Computed values

Q: What does SevenNet-0 (machine-learned potential) give for scandium tantalate (space group Cmmm)?
A: The shear modulus (Hill average) is 80.99 GPa, the Young's modulus (Hill average) is 211.0 GPa, the Poisson's ratio (Hill average) is 0.303, the longitudinal speed of sound in a polycrystal is 6.610 km/s, the transverse speed of sound in a polycrystal is 3.516 km/s and the elastic Debye temperature is 507.4 K.

Q: What does GFN1-xTB (tight binding) give for In2Ga3As5 (space group Imm2)?
A: The shear modulus (Hill average) is 24.07 GPa, the Young's modulus (Hill average) is 63.64 GPa, the Poisson's ratio (Hill average) is 0.322, the Vickers hardness (empirical estimate) is 3.635 GPa, the longitudinal speed of sound in a polycrystal is 4.085 km/s and the transverse speed of sound in a polycrystal is 2.094 km/s.

Task: estimate the PBEsol result for magnesium antimonate (space group P-42_1m).
Answer: shear modulus (Hill average) 79.05 GPa, Young's modulus (Hill average) 203.6 GPa, elastic constant C11 213.7 GPa, elastic constant C12 147.1 GPa, elastic constant C13 106.0 GPa and elastic constant C33 296.1 GPa

Task: estimate the MEAM (force field) result for CrNi3 (space group Pmmm).
Answer: shear modulus (Hill average) 76.78 GPa, Young's modulus (Hill average) 202.4 GPa, Poisson's ratio (Hill average) 0.318, longitudinal speed of sound in a polycrystal 5.818 km/s, transverse speed of sound in a polycrystal 3.006 km/s and elastic Debye temperature 448.6 K

Q: What does SevenNet-l3i5 (machine-learned potential) give for aluminium vanadate (space group Cmcm)?
A: The shear modulus (Hill average) is 54.91 GPa, the Young's modulus (Hill average) is 138.7 GPa, the Poisson's ratio (Hill average) is 0.263, the longitudinal speed of sound in a polycrystal is 7.016 km/s, the transverse speed of sound in a polycrystal is 3.976 km/s and the elastic Debye temperature is 586.4 K.

Task: estimate the PET-OMat-S (machine-learned potential) result for InB3Al4N8 (space group R3m).
Answer: shear modulus (Hill average) 51.22 GPa, Young's modulus (Hill average) 142.0 GPa, elastic constant C11 251.0 GPa, elastic constant C12 226.6 GPa, elastic constant C13 96.34 GPa and elastic constant C33 553.8 GPa

Task: estimate the r2SCAN result for PbTe2 (space group Pa-3).
Answer: shear modulus (Hill average) 7.38 GPa, Young's modulus (Hill average) 20.60 GPa, elastic constant C11 48.31 GPa, elastic constant C12 24.80 GPa and elastic constant C44 5.36 GPa

Task: estimate the PET-OMat-S (machine-learned potential) result for CaLaRu4Ge4 (space group P4/mmm).
Answer: shear modulus (Hill average) 53.94 GPa, Young's modulus (Hill average) 138.5 GPa, elastic constant C11 191.1 GPa, elastic constant C12 69.98 GPa, elastic constant C13 75.31 GPa and elastic constant C33 145.3 GPa

Q: What does MACE-MPA-0 (machine-learned potential) give for TaTi5Fe4Cu2 (space group I4/mmm)?
A: The shear modulus (Hill average) is 58.94 GPa, the Young's modulus (Hill average) is 156.6 GPa, the elastic constant C11 is 243.5 GPa, the elastic constant C12 is 103.9 GPa, the elastic constant C13 is 123.1 GPa and the elastic constant C33 is 188.9 GPa.

Task: estimate the SevenNet-0 (machine-learned potential) result for ZrFeSb (space group P6_3mc).
Answer: shear modulus (Hill average) 33.79 GPa, Young's modulus (Hill average) 92.74 GPa, elastic constant C11 172.5 GPa, elastic constant C12 122.4 GPa, elastic constant C13 92.11 GPa and elastic constant C33 145.0 GPa

Q: What does PET-OMat-S (machine-learned potential) give for tricobalt carbide (space group R-3c)?
A: The shear modulus (Hill average) is 78.69 GPa, the Young's modulus (Hill average) is 210.2 GPa, the elastic constant C11 is 321.5 GPa, the elastic constant C12 is 161.0 GPa, the elastic constant C13 is 164.8 GPa and the elastic constant C33 is 296.4 GPa.

Q: What does SevenNet-l3i5 (machine-learned potential) give for Cs3SF (space group Pm-3m)?
A: The shear modulus (Hill average) is 7.40 GPa, the Young's modulus (Hill average) is 19.38 GPa, the elastic constant C11 is 32.80 GPa, the elastic constant C12 is 9.00 GPa, the elastic constant C44 is 5.33 GPa and the Poisson's ratio (Hill average) is 0.309.

Q: What does MACE-MPA-0 (machine-learned potential) give for Mn3Co2 (space group C2/c)?
A: The shear modulus (Hill average) is 95.68 GPa, the Young's modulus (Hill average) is 244.6 GPa, the Poisson's ratio (Hill average) is 0.278, the longitudinal speed of sound in a polycrystal is 5.918 km/s, the transverse speed of sound in a polycrystal is 3.281 km/s and the elastic Debye temperature is 495.9 K.

Q: What does SevenNet-l3i5 (machine-learned potential) give for Ba3BiAs4 (space group Immm)?
A: The shear modulus (Hill average) is 14.44 GPa, the Young's modulus (Hill average) is 38.08 GPa, the Poisson's ratio (Hill average) is 0.318, the longitudinal speed of sound in a polycrystal is 3.111 km/s, the transverse speed of sound in a polycrystal is 1.607 km/s and the elastic Debye temperature is 165.1 K.

Q: What does PET-OMat-S (machine-learned potential) give for Co4Pt5Zn (space group P4/mmm)?
A: The shear modulus (Hill average) is 85.93 GPa, the Young's modulus (Hill average) is 221.7 GPa, the elastic constant C11 is 342.4 GPa, the elastic constant C12 is 69.55 GPa, the elastic constant C13 is 130.6 GPa and the elastic constant C33 is 240.8 GPa.

Q: What does r2SCAN give for CuMnO2 (space group P-1)?
A: The shear modulus (Hill average) is 43.92 GPa, the Young's modulus (Hill average) is 118.5 GPa, the largest spin moment on one atom is 3.700 μB, the Poisson's ratio (Hill average) is 0.349, the longitudinal speed of sound in a polycrystal is 5.900 km/s and the transverse speed of sound in a polycrystal is 2.840 km/s.
Experimentally, CuMnO2 (P-1) has an ordered moment of 3.03 μB (triclinic low-temperature crednerite (C-1 setting), for Mn, 4 K, neutron powder diffraction).

Q: What does PET-OMAD-S (machine-learned potential) give for BeO (space group Fm-3m)?
A: The shear modulus (Hill average) is 134.0 GPa, the Young's modulus (Hill average) is 329.7 GPa, the elastic constant C11 is 263.0 GPa, the elastic constant C12 is 174.0 GPa, the elastic constant C44 is 268.5 GPa and the Poisson's ratio (Hill average) is 0.230.
When BeO (P63mc) is measured, the shear modulus is 145 GPa (ceramic, Thermalox grade, sample density 2.84 g/cm3), the Young's modulus is 345 GPa (ceramic, 99.5% pure) and the Poisson's ratio is 0.26 (ceramic).

Task: estimate the PET-OMat-S (machine-learned potential) result for BaCa2Ag2Ga2 (space group R-3m).
Answer: shear modulus (Hill average) 14.03 GPa, Young's modulus (Hill average) 36.57 GPa, elastic constant C11 61.25 GPa, elastic constant C12 34.87 GPa, elastic constant C13 17.64 GPa and elastic constant C33 34.98 GPa

Q: What does PBEsol give for CdCrRh4Ga2 (space group P4/mmm)?
A: The shear modulus (Hill average) is 74.74 GPa, the Young's modulus (Hill average) is 199.8 GPa, the highest zone-centre vibration of the computed cell is 265.0 cm⁻¹, the largest spin moment on one atom is 2.481 μB, the Poisson's ratio (Hill average) is 0.337 and the longitudinal speed of sound in a polycrystal is 5.344 km/s.

Q: What does PET-OMat-S (machine-learned potential) give for Mo3Te4 (space group R-3)?
A: The shear modulus (Hill average) is 17.47 GPa, the Young's modulus (Hill average) is 45.22 GPa, the elastic constant C11 is 54.31 GPa, the elastic constant C12 is 18.67 GPa, the elastic constant C13 is 30.78 GPa and the elastic constant C33 is 67.80 GPa.

Q: What does PET-OMAD-S (machine-learned potential) give for V3WTi2C6 (space group P-3m1)?
A: The shear modulus (Hill average) is 160.6 GPa, the Young's modulus (Hill average) is 402.1 GPa, the elastic constant C11 is 476.0 GPa, the elastic constant C12 is 149.9 GPa, the elastic constant C13 is 183.2 GPa and the elastic constant C33 is 441.6 GPa.

Q: What does EAM (force field) give for ZrAu8 (space group I4/mmm)?
A: The shear modulus (Hill average) is 20.21 GPa, the Young's modulus (Hill average) is 57.89 GPa, the elastic constant C11 is 179.0 GPa, the elastic constant C12 is 110.1 GPa, the elastic constant C13 is 137.3 GPa and the elastic constant C33 is 153.9 GPa.

Q: What does MACE-MPA-0 (machine-learned potential) give for Ti3Se5 (space group C2/c)?
A: The shear modulus (Hill average) is 39.22 GPa, the Young's modulus (Hill average) is 93.91 GPa, the Poisson's ratio (Hill average) is 0.197, the longitudinal speed of sound in a polycrystal is 4.448 km/s, the transverse speed of sound in a polycrystal is 2.732 km/s and the elastic Debye temperature is 324.0 K.

Q: What does PBEsol give for Mn2FeGe3 (space group Cmmm)?
A: The shear modulus (Hill average) is 92.45 GPa, the Young's modulus (Hill average) is 231.7 GPa, the Poisson's ratio (Hill average) is 0.253, the longitudinal speed of sound in a polycrystal is 6.128 km/s, the transverse speed of sound in a polycrystal is 3.524 km/s and the elastic Debye temperature is 480.5 K.

Task: estimate the MACE-MPA-0 (machine-learned potential) result for Hf2LiNi3Al2 (space group P3m1).
Answer: shear modulus (Hill average) 61.08 GPa, Young's modulus (Hill average) 157.3 GPa, elastic constant C11 214.0 GPa, elastic constant C12 81.72 GPa, elastic constant C13 78.45 GPa and elastic constant C33 205.5 GPa

Q: What does r2SCAN give for MgAl2P2 (space group P6_3/mmc)?
A: The shear modulus (Hill average) is 50.02 GPa, the Young's modulus (Hill average) is 123.7 GPa, the elastic constant C11 is 159.7 GPa, the elastic constant C12 is 42.94 GPa, the elastic constant C13 is 35.58 GPa and the elastic constant C33 is 157.0 GPa.

Q: What does PET-MAD-S 1.6 (machine-learned potential) give for HgCdSTe (space group R3m)?
A: The shear modulus (Hill average) is 14.68 GPa, the Young's modulus (Hill average) is 39.74 GPa, the elastic constant C11 is 68.07 GPa, the elastic constant C12 is 33.59 GPa, the elastic constant C13 is 31.69 GPa and the elastic constant C33 is 78.17 GPa.

Q: What does PET-OMat-S (machine-learned potential) give for NbLi7 (space group Fm-3m) (remark: doubtful: the cell is unstable against strain in DFT)?
A: The shear modulus (Hill average) is 10.10 GPa, the Young's modulus (Hill average) is 26.44 GPa, the elastic constant C11 is 27.87 GPa, the elastic constant C12 is 20.69 GPa, the elastic constant C44 is 19.53 GPa and the Poisson's ratio (Hill average) is 0.309.

Q: What does PET-OMat-S (machine-learned potential) give for V2CrCu (space group P4/mmm)?
A: The shear modulus (Hill average) is 68.24 GPa, the Young's modulus (Hill average) is 182.9 GPa, the elastic constant C11 is 300.1 GPa, the elastic constant C12 is 100.7 GPa, the elastic constant C13 is 167.5 GPa and the elastic constant C33 is 244.7 GPa.

Q: What does SevenNet-0 (machine-learned potential) give for Pd4CuNiIn6 (space group I4/mmm)?
A: The shear modulus (Hill average) is 9.38 GPa, the Young's modulus (Hill average) is 27.40 GPa, the elastic constant C11 is 138.5 GPa, the elastic constant C12 is 89.38 GPa, the elastic constant C13 is 114.0 GPa and the elastic constant C33 is 118.8 GPa.

Task: estimate the SevenNet-0 (machine-learned potential) result for Al8N2AsP3Sb2 (space group C2).
Answer: shear modulus (Hill average) 26.42 GPa, Young's modulus (Hill average) 71.59 GPa, Poisson's ratio (Hill average) 0.355, longitudinal speed of sound in a polycrystal 5.817 km/s, transverse speed of sound in a polycrystal 2.760 km/s and elastic Debye temperature 342.8 K

Q: What does PBEsol give for Mn3CdGe2 (space group P6/mmm)?
A: The shear modulus (Hill average) is 61.93 GPa, the Young's modulus (Hill average) is 156.1 GPa, the elastic constant C11 is 171.6 GPa, the elastic constant C12 is 42.08 GPa, the elastic constant C13 is 91.33 GPa and the elastic constant C33 is 215.2 GPa.